First-principles data

- CaZrGeO5 in C2/c, -0.8% biaxial strain in the (001) plane: r2SCAN (remark: without LO-TO splitting) ω_max(Γ) 862 cm^-1
- orthorhombic AuSb in Cmcm: BEEF-vdW (remark: without LO-TO splitting) ω_max(Γ) 142 cm^-1
- monoclinic Pb4SSe2Te in P2/m: PET-MAD-S 1.6 (machine-learned potential) (remark: without LO-TO splitting) ω_max(Γ) 156 cm^-1
- orthorhombic BrCl5GeKTl in Imm2: rev-vdW-DF2 (remark: without LO-TO splitting) ω_max(Γ) 286 cm^-1
- tetragonal InNaS2 in I-42d: r2SCAN (remark: without LO-TO splitting) ω_max(Γ) 334 cm^-1; vs experimental value: InNaS2 (rhombohedral layered, R-3m): highest zone-centre phonon = 293 cm⁻¹ (film, 300 K, Raman)
- cubic In3Mg in Pm-3m: PBEsol (remark: without LO-TO splitting) ω_max(Γ) 165 cm^-1
- orthorhombic Si2TiZr in Amm2: PBEsol (remark: without LO-TO splitting) ω_max(Γ) 437 cm^-1
- monoclinic LiLu2O6Ru in P21/c: PBEsol (remark: without LO-TO splitting) ω_max(Γ) 674 cm^-1
- orthorhombic AgCsMgS2 in Cmme: AM05 (remark: without LO-TO splitting) ω_max(Γ) 386 cm^-1
- Cu2SOH2 in Pmn21: PBEsol (remark: without LO-TO splitting) ω_max(Γ) 3552 cm^-1
- tetragonal CInNiRh2 in P4/mmm: HSE06 (remark: without LO-TO splitting) ω_max(Γ) 453 cm^-1
- NbSnPtS6 in P3m1: rVV10 (remark: without LO-TO splitting) ω_max(Γ) 352 cm^-1
- monoclinic Au2LiNaPb2Te4 in P2, -1% axial strain in the [100] direction: r2SCAN (remark: without LO-TO splitting) ω_max(Γ) 209 cm^-1
- triclinic In2O11Si3Sn in P1: SevenNet-l3i5+D3(BJ) (machine-learned potential) (remark: without LO-TO splitting) ω_max(Γ) 1082 cm^-1
- tetragonal Cu2LaMg2 in I4/mmm: PBEsol (remark: without LO-TO splitting) ω_max(Γ) 305 cm^-1
- In3Ga2Bi5 in R3m: PBEsol (remark: without LO-TO splitting) ω_max(Γ) 174 cm^-1